| Crystal | Symmetry | Functional | K_0 [GPa] | experimental value |
|---|---|---|---|---|
| Sb3AsS6 | #26 | r²SCAN+rVV10 | 28 | - |
| intermetallic Ti3Co5 | #65 | r2SCAN | 172 | - |
| dysprosium nickel antimonide (Dy5Ni2Sb) | #140 | r2SCAN | 69 | - |
| Ag2HgSnTe2S2 | C2 | r²SCAN+rVV10 | 43 | - |
| Ag2BeSiTe4 | #82 | r2SCAN | 50 | - |
| thorium ruthenium silicide (Th2RuSi3) | #44 | r2SCAN | 129 | - |
| V3O6(AsO4) | #115 | r²SCAN+U | 54 | - |
| GeV4Te4S4 | F-43m | r2SCAN | 40 | - |
| copper chromium oxide (Cu6CrO8) | #225 | r²SCAN+U | 155 | - |
| YHfNi | P4/nmm | r2SCAN | 91 | - |
| Y2MoO6 | P212121 | r2SCAN | 136 | - |
| InV3O8 | P1 | r²SCAN+U | 139 | - |
| gadolinium iron iodide (Gd2Fe2I) | #194 | PBEsol | 67 | - |
| K4P2O6·4H2O | #9 | r²SCAN+rVV10 | 37 | - |
| hafnium germanide (Hf5Ge3) | #193 | PBEsol | 143 | - |
| CuAlGeTe4 | #82 | r2SCAN | 36 | - |
| barium nickel oxide (BaNi4O8) | #166 | r²SCAN+U | 98 | - |
| Au | Fm-3m | r2SCAN | 154 | bulk modulus = 165 GPa |
| zinc-blende BeSe | F-43m | r²SCAN+rVV10 | 81 | bulk modulus = 92.2 GPa (zinc blende (B3), powder, 300 K) |
| manganese nitride (Mn6N) | #12 | r2SCAN | 86 | - |
| ZnGa2GeN4 | #121 | r2SCAN | 193 | - |
| double perovskite Sr2CuTeO6 | - | r²SCAN+U | 134 | - |
| β-GeTe | - | r²SCAN+rVV10 | 54 | GeTe (R3m): bulk modulus = 36.7 GPa (resonant ultrasound spectroscopy at room temperature) |
| BaCaP4O12 | #14 | r²SCAN+rVV10 | 44 | - |